- CaNiN in P4/mmm, +0.8% uniaxial strain along [001]: DFT (r2SCAN) cell volume per atom 15 Å^3/atom; vs expt.: unstrained CaNiN (P42/mmc): volume = 14.98 Å³/atom (diffraction)